According to DFT (PBEsol), hexagonal La2S2HF (No. 187) (with the lattice vectors of La2Se2HF) has an elastic constant C13 of 23.67 GPa, an elastic constant C33 of 100.5 GPa, an elastic constant C44 of 34.86 GPa, a ν_H of 0.252, a longitudinal sound velocity v_l (polycrystalline) of 4.782 km s⁻¹ and a S-wave velocity of the polycrystalline material of 2.754 km s⁻¹.
According to r2SCAN meta-GGA, monoclinic Ti3RhCo4Ir4 (No. 10) has a heat of formation of -0.5 eV atom⁻¹.
According to HSE06 hybrid DFT, tetragonal Au5Zn3 (No. 123) has an atomic volume of 16 Å^3/atom.
At the HSE06 hybrid DFT level, orthorhombic Zn2OCl2 (No. 70) (uniaxial strain ∥ [001]: +0.5%) shows a d_max from Cl to its first coordination shell of 2.441 angstrom and an average strain perpendicular to the loading direction of -0.301 %.
At the PET-OMAD-S (machine-learned potential) level, orthorhombic Si3CGe2 (No. 44) (at 6 GPa) shows an atomic volume of 16 Å^3/atom.
According to r2SCAN meta-GGA, rhombohedral barium hexafluoronickelate(IV) (BaNiF6) (No. 166) (under biaxial strain of +1.5% in the (0001) plane) has a calculated minimum vertical band gap of 2.081 eV.
At the HSE06 hybrid DFT level, Na4MgSi2Se6 (C2) (-2% uniaxial strain along [100]) shows a calculated minimum vertical band gap of 3.782 eV, a strain energy of 1.966 meV per atom and a uniaxial stress (+ tensile, − compressive) of -1.196 GPa. As measured, unstrained Na4MgSi2Se6 (C2) has a band gap of 2.85 eV (UV-vis-NIR diffuse reflectance).
According to HSE06+D3(BJ), triclinic C4H20Cl6Ir2O6 (No. 2) has a calculated minimum vertical band gap of 3.789 eV.
At the GLLB-SC level, tetragonal indium vanadate (InVO4) (No. 88) (shear strain of +3% between the [100] and [001] directions) (remark: doubtful) shows a hole eff. mass (directional harmonic avg.) of 2.190 m_0.
According to HSE06 hybrid DFT, rhombohedral Pd3Se2 (No. 155) has an elastic constant C33 of 152.3 GPa, an elastic constant C44 of 39.68 GPa, a ν_H of 0.337, a longitudinal sound velocity v_l (polycrystalline) of 4.078 km s⁻¹, a S-wave velocity of the polycrystalline material of 2.021 km s⁻¹ and a Debye temperature from elastic wave velocities of 254.1 K.
According to DFT (PBEsol), tetragonal Ta6CuAu (No. 123) has an atomic volume of 17 Å^3/atom.
At the HLE17 level, triclinic C4H12I4N2 (No. 2) (at 3 GPa) shows a calculated band gap of 2.0 eV.
At the DFT (PBEsol) level, cubic CdY (No. 221) shows a mass density of 6.691 g/cm^3, an average nearest-neighbor distance ⟨d_NN⟩ of 3.190 angstrom, a length of lattice vector a of 3.683 angstrom and an average distance from the Cd site to its 8 nearest neighbors of 3.190 angstrom. In the lab, it shows a = 3.719 Å (CsCl type, 298 K).
At the r2SCAN meta-GGA level, rhombohedral CdPbCl6 (No. 148) shows a heat of formation of -1.0 eV atom⁻¹.
At the LDA (VWN) level, Ta5W4Ni (P4/mmm) shows a density of states within about 0.2 eV of the Fermi energy of 0.848 states/eV per atom.
According to EAM (force field), trigonal Ti2WMoCo8 (No. 156) (shear strain of +1.8% between the [0001] and [1-100] directions) has a strain energy of 0.661 meV per atom and a tangential stress of 0.901 GPa.
At the CHGNet 0.3.0 (machine-learned potential) level, AuInS2 (P42/m) (-0.5% biaxial strain in the (001) plane) shows a strain energy of 0.051 meV per atom and a mean in-plane stress (negative in compression) of -0.050 GPa.
According to HSE06 hybrid DFT, ZnIn4P4S (R3m) has a calculated minimum vertical band gap of 1.386 eV.
According to SevenNet-l3i5 (machine-learned potential), orthorhombic NbCo6Al5 (No. 65) has a B_0 of 175 GPa.
According to DFT (PBEsol), orthorhombic ZrGeSiN4 (No. 74) (+1% biaxial strain in (001), no Poisson relaxation) has a calculated minimum vertical band gap of 0.411 eV.
At the B3PW91 level, orthorhombic zinc zirconate (ZnZrO3) (No. 62) shows a calculated minimum vertical band gap of 5.162 eV.
At the r2SCAN meta-GGA level, tetragonal BaLa2O2 (No. 139) (under biaxial strain of +3% in the (110) plane) shows a calculated band gap of 0.0 eV.
At the r2SCAN meta-GGA level, tetragonal Sc2ZrCo3 (No. 123) (remark: doubtful) shows an atomic volume of 16 Å^3/atom.
According to r2SCAN+D3(BJ), C10H6S2 (P-1) (on the lattice of C10H6Se2) has an average electron effective mass of 1.75 m_0.
According to HSE06 hybrid DFT, trigonal CdMg5Te6 (No. 156) has a calculated minimum vertical band gap of 2.560 eV.
According to DFT-LDA, monoclinic Y4Co2InGa3 (No. 8) (uniaxial strain ∥ [010]: +3%) has a density of states within about 0.2 eV of the Fermi energy of 0.970 states/eV per atom.
At the SevenNet-0 (machine-learned potential) level, trigonal Sr2CdH6 (No. 164) (remark: without LO-TO splitting) shows a maximum zone-center phonon frequency (no LO-TO splitting) of 1108 1/cm.
At the DFT (PBEsol) level, monoclinic Y6ScInN8 (No. 10) (uniaxially strained by +1.6% along [100], zero transverse strain) shows a hole eff. mass (directional harmonic avg.) of 0.434 m_0, a strain energy of 3.381 meV per atom and a uniaxial stress (+ tensile, − compressive) of 5.056 GPa.
According to WC, cubic Pb2CoNbO6 (No. 225) has a calculated minimum vertical band gap of 0.467 eV.
At the HSE06 hybrid DFT level, trigonal dicesium hexachloroplutonate (Cs2PuCl6) (No. 164) (remark: doubtful) shows an average electron effective mass of 3.91 m_0.
At the PBE0@PBE level, tetragonal SrBaHf2O6 (No. 123) shows a calculated band gap of 6.2 eV.
According to DFT (PBEsol), orthorhombic Ta3NbW2Cu2 (No. 25) has an atomic volume of 16 Å^3/atom.